First-principles data

compound	symmetry	case	functional	remark	formation energy [eV atom⁻¹]	experiment
Sr5CaSnGeO2	No. 38	-	optB88-vdW	-	-1.8	-
Zn8S5Se3	No. 156	-	PBEsol	-	-0.8	-
ZrMo2N3	P6322	-	PBE	doubtful: it includes the strain energy of another functional's geometry	-0.7	-
Ge3C	Cm	-	PBE	-	0.5	-
Rb2VOF5	No. 63	-	PBE+U	-	-3.0	-
Ba3MnGe5O14	No. 150	-	PBE+U	-	-2.5	-
Hf5CoSn3	No. 193	-	PBE	doubtful: it includes the strain energy of another functional's geometry	-0.4	-
InAlO3	No. 167	-	MACE-MPA-0 (machine-learned potential)	-	-2.4	-
NaCuHgTe2	No. 115	-	PBE+D3(BJ)	doubtful: it includes the strain energy of another functional's geometry	-0.2	-
InSe	Pnnm	started as Pnnm	r²SCAN	doubtful: it includes the strain energy of another functional's geometry	-0.6	InSe (phase not stated): formation enthalpy -118 kJ/mol (powder, 298.15 K, uncertainty 13 kJ/mol, auxiliary data not documented, oxygen combustion calorimetry)
MgSe	No. 186	-	PBE	-	-1.3	MgSe (phase not stated): formation enthalpy -65.2 kcal/mol (298 K)
MoGeC2	No. 156	-	PBE	doubtful: it includes the strain energy of another functional's geometry	0.5	-
Ce2Ru3Pt3B4	No. 191	-	PET-OMat-S (machine-learned potential)	-	-0.5	-
NiAs-type VS	-	-	SevenNet-0 (machine-learned potential)	-	-0.9	formation enthalpy -188 kJ/mol (B8, 298 K)
VTaCSi	No. 160	-	r²SCAN	-	-0.4	-
Ta2Nb2AsP3	C2	-	PET-OMAD-S (machine-learned potential)	-	-1.0	-
Fe5Rh4Ni	No. 83	-	AM05	doubtful: it includes the strain energy of another functional's geometry	0.1	-
delta-NbN	-	-	PBEsol	-	-1.2	NbN (phase not stated): formation enthalpy -235.9 kJ/mol (298 K)
Au2S	No. 224	-	PET-MAD-S 1.6 (machine-learned potential)	-	-0.1	-
ZrSi3C4	P3m1	-	r²SCAN+rVV10	doubtful: it includes the strain energy of another functional's geometry	-0.2	-
Mn2CrCSi	No. 140	-	PBE	-	-0.2	-
GaN	No. 187	-	LDA	doubtful: it relaxed to a cell whose proportions differ from the given one's by over 8%	-0.2	GaN (P63mc): formation enthalpy -130 kJ/mol (a quantity whose measured values have been debated)
half-Heusler HfPtGe	-	-	LDA	doubtful: it includes the strain energy of another functional's geometry	-1.0	-
BeReN2	P63/mmc	-	LDA	doubtful: it includes the strain energy of another functional's geometry	-0.4	-